Calculated properties

When NbFeNaO4 (P4322) is calculated with PBE+U, the average volume per atom is 12.8 Å³ per atom.

We ran PBEsol on TiSiC2 (P63mc) and found that its average volume per atom is 11.6 Å³ per atom.

When Cd3F2Br2Cl2 (Fmmm) is calculated with PBEsol, the average volume per atom is 28.1 Å³ per atom.

We ran MACE-MPA-0 (machine-learned potential) on ordered Ga0.5Al1.5O3 (R3) (-1.5% biaxial strain in the (0001) plane) and found that its average volume per atom is 8.8 Å³ per atom.

We ran PET-OMat-S (machine-learned potential) on ZrSnO3 (Pm-3m) and found that its average volume per atom is 14.5 Å³ per atom.

When hexagonal close-packed elemental ruthenium (+1% biaxial strain in the (0001) plane) is calculated with GFN1-xTB (tight binding), the average volume per atom is 14.3 Å³ per atom. Measurements on unstrained Ru (P63/mmc) find a volume of 13.57 Å³/atom (diffraction).

When beta′-ZnAg is calculated with PET-OMat-S (machine-learned potential), the average volume per atom is 16.1 Å³ per atom. When it is measured, the volume is 15.72 Å³/atom (diffraction).

We ran r2SCAN on double perovskite Pb2MgTeO6 (Fm-3m) and found that its average volume per atom is 12.7 Å³ per atom. In the lab, it shows a volume of 12.79 Å³/atom (diffraction).

We ran PET-OMat-S (machine-learned potential) on cuprite-type disilver oxide (Pn-3m) (at 2 GPa) and found that its average volume per atom is 18.1 Å³ per atom. Measurements on Ag2O (Pn-3m) at ambient pressure find a volume of 17.98 Å³/atom (diffraction).

We ran SevenNet-l3i5 (machine-learned potential) on rutile titanium(IV) oxide (-1.5% biaxial strain in the (001) plane) and found that its average volume per atom is 10.5 Å³ per atom. In experiments on unstrained TiO2 (P42/mnm), the volume is 10.41 Å³/atom (diffraction).

We ran PET-OMAD-S (machine-learned potential) on MoHfCP (P3m1) and found that its average volume per atom is 13.4 Å³ per atom.

We ran PBE on rock-salt lead monoselenide and found that its average volume per atom is 29.9 Å³ per atom. In the lab, PbSe (Fm-3m) shows a volume of 28.67 Å³/atom (298 K, diffraction).

When As2SeTe2 (R-3m) is calculated with PBE+D4, the average volume per atom is 25.8 Å³ per atom.

When BaTiO3 (Amm2) is calculated with PBEsol, the average volume per atom is 12.7 Å³ per atom. When it is measured, the volume is 12.87 Å³/atom (diffraction).

We ran PBEsol on KScHf2O6 (Amm2) and found that its average volume per atom is 13.5 Å³ per atom.

When diantimony trisulfide (Sb2S3) (C2/m) (at 2 GPa) is calculated with PET-OMat-S+D3(BJ) (machine-learned potential), the average volume per atom is 22.3 Å³ per atom. In experiments on Sb2S3 (Pnma) at ambient pressure, the volume is 24.30 Å³/atom (diffraction).

When Al4TeSe2S (P3m1) is calculated with PBE+D3(BJ), the average volume per atom is 25.2 Å³ per atom.

We ran PET-OMat-S (machine-learned potential) on NiRu2Co (P-6m2) and found that its average volume per atom is 12.4 Å³ per atom.

When Ti2TaC2Si (P-6m2) (+0.8% uniaxial strain along [11-20]) is calculated with LDA, the average volume per atom is 11.8 Å³ per atom.

We ran PBEsol on Ti2ZrNbO8 (I-4m2) and found that its average volume per atom is 11.9 Å³ per atom.

We ran WC on baddeleyite (zirconium(IV) oxide) and found that its average volume per atom is 11.7 Å³ per atom. Measurements on ZrO2 (P21/c) find a volume of 11.88 Å³/atom (diffraction).

When CoTm3Ge3 (Cmcm) is calculated with PBE, the average volume per atom is 19.9 Å³ per atom.

When MnCoNi6 (C2/m) (-0.5% biaxial strain in the (001) plane) is calculated with PBE, the average volume per atom is 11.1 Å³ per atom.

When W2VTa3N6 (Pmm2) (+1.5% biaxial strain in the (001) plane) is calculated with r2SCAN, the average volume per atom is 10.5 Å³ per atom.

We ran PBEsol on Na2IrO3 (C2/m) (-1.2% uniaxial strain along [010]) and found that its average volume per atom is 11.2 Å³ per atom.

When YAl2 (Fd-3m) (+0.5% biaxial strain in the (001) plane) is calculated with PBEsol, the average volume per atom is 20.0 Å³ per atom.

We ran PBE+D3(BJ) on bismuth(III) oxychloride (BiOCl) (Pnma) and found that its average volume per atom is 19.4 Å³ per atom. When BiOCl (P4/nmm) is measured, the volume is 18.49 Å³/atom (293 K, diffraction).

When ZrCe3O8 (C2/m) is calculated with PET-OMat-S (machine-learned potential), the average volume per atom is 13.0 Å³ per atom.

We ran PBEsol on Ti3ZrSi3Ge (Pm) (-1.5% biaxial strain in the (001) plane) and found that its average volume per atom is 15.3 Å³ per atom.

We ran PBEsol on NbTaAsP (Imm2) (+3% biaxial strain in the (010) plane) and found that its average volume per atom is 16.8 Å³ per atom.

When Zn2Cd2S3Se (P3m1) is calculated with Stillinger-Weber (force field), the average volume per atom is 23.1 Å³ per atom.

We ran PET-OMat-S (machine-learned potential) on NiFeP2Br2 (Pm) and found that its average volume per atom is 18.1 Å³ per atom.